Computed values

At the DFT (r2SCAN) level, Mg3CdO4 (Pmn21) shows a calculated energy gap of 2.77 eV.
According to r2SCAN+U, monoclinic CaMoO3 (P21/c, #14) has a calculated energy gap of 1.18 eV.
At the r2SCAN+rVV10 level, monoclinic Ag2HgSnTe2S2 (C2, #5) shows a calculated energy gap of 0.22 eV.
At the r2SCAN+U level, rhombohedral Cu2NiMn3O8 (R-3m, #166) shows a calculated energy gap of 0.00 eV.
At the DFT (r2SCAN) level, Sr2Fe3O3Se2 (Pbam) shows a calculated energy gap of 0.91 eV.
At the DFT (r2SCAN) level, Ba3ZnIr2O9 (P63/mmc) shows a calculated energy gap of 0.07 eV.
According to DFT (r2SCAN), MgAu2F8 (P21/c) has a calculated energy gap of 2.57 eV.
At the r2SCAN+U level, perovskite KNiF3 (Pm-3m) shows a calculated energy gap of 5.11 eV. Experimentally, KNiF3 (Pm-3m) has a band gap of 6.2 eV (cubic perovskite, approximate value).
According to r2SCAN+U, HP-(VO)2P2O7 has a calculated energy gap of 2.01 eV.
At the DFT (r2SCAN) level, Pt2Te (P63/mmc) shows a calculated energy gap of 0.00 eV.
According to DFT (r2SCAN), Ba3SrTa2O9 (P-3m1) has a calculated energy gap of 3.99 eV.
At the r2SCAN+rVV10 level, orthorhombic Cs2Pt3Se4 (Fmmm, #69) shows a calculated energy gap of 1.44 eV.
At the r2SCAN+U level, hexagonal delafossite AgFeO2 shows a calculated energy gap of 1.66 eV. Experimentally, AgFeO2 (3-layer polytype, R-3m) has an optical gap of 1.82 eV (powder, diffuse reflectance).
According to r2SCAN+rVV10, monoclinic CrPSeS3 (C2/m, #12) has a calculated energy gap of 1.50 eV.
According to r2SCAN+U, cubic CaCu3Fe2Sb2O12 (Pn-3, #201) has a calculated energy gap of 1.76 eV.
According to r2SCAN+rVV10, monoclinic Sc2GeTe4 (C2/m, #12) has a calculated energy gap of 0.46 eV.
According to DFT (r2SCAN), triclinic KLi3PbO4 (P-1, #2) has a calculated energy gap of 2.09 eV.
At the DFT (r2SCAN) level, hexagonal Al3BC (P63/mmc, #194) shows a calculated energy gap of 0.70 eV.
According to DFT (r2SCAN), trigonal LiMgAlH6 (P321, #150) has a calculated energy gap of 4.06 eV.
At the DFT (r2SCAN) level, cubic Nb3Sb2Te5 (I-43m, #217) shows a calculated energy gap of 1.05 eV.
According to DFT (r2SCAN), triclinic TlC4O2F2 (P-1, #2) has a calculated energy gap of 3.15 eV.
According to DFT (r2SCAN), ilmenite AgBiO3 has a calculated energy gap of 0.00 eV. Experiment gives AgBiO3 (R-3) an optical gap of 0.87 eV (diffuse reflectance).
At the r2SCAN+U level, monoclinic Y2MnFeO6 (P21/c, #14) shows a calculated energy gap of 0.96 eV.
According to r2SCAN+rVV10, orthorhombic Rb2Mn3S4 (Ibam, #72) has a calculated energy gap of 2.17 eV.